crystal & symmetry & system & method & remark & result & lab value \\
\hline
InB3As4 & P-4m2 & - & SCAN & - & computed lowest direct band-gap energy E_dir 0.281 eV & - \\
Y2SSe2 & R-3m & - & DFT-r2SCAN & - & conduction-band effective mass 0.63 m0 & - \\
BaNiBiO6 & P312 & - & r2SCAN+rVV10 & - & computed energy band gap 0.00 eV & - \\
Be2Cd2ZnHgS6 & Cm & - & DFT-HSE06 & - & computed energy band gap 2.37 eV & - \\
L12 TiPt3 & - & external pressure of 12 GPa & DFT-PBEsol & - & computed energy band gap 0.00 eV & - \\
NaMnSe2 & I-4m2 & - & DFT-PBEsol & - & C12 20.47 GPa; C13 30.20 GPa; C33 54.64 GPa; C44 5.78 GPa; max. atomic spin moment ms 3.641 μ_B; Poisson's ratio νH in the Hill approximation 0.391 & - \\
SrCuSeF & P4/nmm & +2% uniaxial strain parallel to [110] & HISS & - & volume per atom 18.4 Å3/atom & unstrained SrCuSeF (P4/nmm): volume = 18.25 Å³/atom (diffraction) \\
NaTlS2 & P-6m2 & - & SCAN & - & volume per atom 26.1 Å3/atom & - \\
Na5BiF8 & C2/m & lattice parameters set to Ag5BiF8 values & HSE12s+SOC & - & computed lowest direct band-gap energy E_dir 5.487 eV & - \\
Al3InS6 & Cm & +2% biaxial strain in the (001) plane & DFT-PBEsol & without LO-TO splitting & top zone-centre optical mode 503 cm⁻¹ & - \\
HPbSI & C2/m & - & optPBE-vdW & - & heat of formation -0.60 eV atom⁻¹ & - \\
Lu2TaNbSe8 & C2 & - & rev-vdW-DF2 & - & near-Fermi-level density of states (DOS, window half-width ≈ 0.4 eV) 0.121 states/eV per atom & - \\
Sc3PdGa3Ge2 & P-62m & - & DFT-HSE06 & - & computed energy band gap 0.00 eV & - \\
Cd4SnS5 & I4/mmm & at 1 GPa & DFT-PBEsol & without LO-TO splitting & top zone-centre optical mode 268 cm⁻¹ & - \\
Pt2Si & Fm-3m & - & PET-OMat-S (machine-learned potential) & - & volume per atom 15.7 Å3/atom & Pt2Si (I4/mmm): volume = 15.49 Å³/atom (diffraction) \\
cubic ReO3 & Pm-3m & +1% uniaxial strain parallel to [111] & PBEsol+SOC & - & near-Fermi-level density of states (DOS, window half-width ≈ 0.2 eV) 0.219 states/eV per atom; mean carrier speed at the Fermi energy 8.403 10⁵ m/s & - \\
ordered ScAuSn0.5Ge0.5 & P-4m2 & - & DFT-PBEsol & - & computed energy band gap 0.21 eV & - \\
ordered IrGa0.5Al0.5 & P4/mmm & - & BEEF-vdW & - & C13 203.4 GPa; C33 234.6 GPa; C44 89.56 GPa; directionally averaged bare plasma frequency 4.574 eV; in-plane Drude plasma frequency 4.637 eV; Drude plasma energy ħω_p along the c axis 4.445 eV & - \\
LiScTe2 & P-3m1 & - & DFT-PBEsol & - & K0 39 GPa & - \\
ordered Rb0.5K1.5NaP & P3m1 & - & MACE-MPA-0 (machine-learned potential) & - & volume per atom 31.3 Å3/atom & - \\
MnGa2S4 & I-4 & +3% biaxial strain in the (001) plane & DFT-r2SCAN & - & max. atomic spin moment ms 4.398 μ_B; strain energy Es 5.796 meV atom⁻¹; half-trace of the in-plane stress tensor (compression negative) 1.370 GPa & - \\
Ti3S3Se2Te & R3 & - & MN15-L & - & computed energy band gap 0.00 eV & - \\
AgSnSb & F-43m & +2.25% [001] uniaxial strain, lateral dimensions fixed & PBEsol+D3(BJ) & without LO-TO splitting & top zone-centre optical mode 119 cm⁻¹ & - \\
MoSnO4 & P2_13 & - & DFT-PBEsol & - & C44 15.61 GPa; Poisson's ratio νH in the Hill approximation 0.184; longitudinal wave speed cL in a polycrystal 2.903 km s⁻¹; isotropic aggregate VS 1.806 km s⁻¹; Debye temperature derived from elastic moduli 235.0 K & - \\